Calculated properties

compound & symmetry & case & theory & remark & result & experiment \\
\hline
Ba1 F6 Sn1 & Cmme, No. 67 & - & HSE & - & ΔE$_{f}$ -3.13 eV per atom & - \\
ScAg2Si2 & I4/mmm & - & r²SCAN & without LO-TO splitting & highest optical phonon frequency at Γ 534 cm^-1 & - \\
Al1 K3 P2 & Ibam, No. 72 & - & vdW-DF-cx & - & mean atomic volume 28.6 Å^3/atom & Al1 K3 P2 (P-1): volume 29.67 Å³/atom (diffraction) \\
In5 Sb3 Se3 & Pmm2, No. 25 & - & LDA & - & ΔE$_{f}$ -0.23 eV per atom & - \\
SiGe3O8 & P-4 & -1.2% biaxial strain in the (001) plane & r²SCAN50 & - & calculated band gap E$_{g}$ 10.10 eV & - \\
Hf1 Mg6 O8 & Fm-3m, No. 225 & - & HLE16 & doubtful & hole effective mass m$_{h}$* harmonically averaged over directions 2.518 m_0 & - \\
F1 Na1 Ra1 S1 & P4/nmm, No. 129 & - & GGA-PBEsol & without LO-TO splitting & highest optical phonon frequency at Γ 305 cm^-1 & - \\
TiWIr6 & P4/mmm & - & GGA-PBEsol & without LO-TO splitting & highest optical phonon frequency at Γ 233 cm^-1 & - \\